Ta2WN3(11-20) surface [P-6m2], d_slab = 5.8 Å by HSE → workfunction 4.73 eV
Au5Ag4 [I4/mmm], (100) surface, 13.0 Å film by HSE → workfunction 4.57 eV
HfPdAgAl(110) surface [F-43m], d_slab = 11.4 Å by MS-PBEl → workfunction 4.08 eV
Ag3Ga2(10-11) surface [R-3], d_slab = 12.0 Å by HSE → workfunction 4.32 eV
LaRhGe(11-20) surface [P63/mmc], d_slab = 8.5 Å by HSE → workfunction 3.79 eV
MnP-type iridium monosilicide(110) surface [Pnma], d_slab = 7.0 Å by GGA-PBEsol → workfunction 4.93 eV [measured: IrSi (Pnma): work function 5.08 eV (photoemission in UHV)]
NiCu2Sn4(10-11) surface [R-3m], d_slab = 10.8 Å by r²SCAN → workfunction 4.42 eV
Ag5Cu2(101) surface [I4/mmm], d_slab = 11.3 Å by r2SCAN+SOC → workfunction 4.25 eV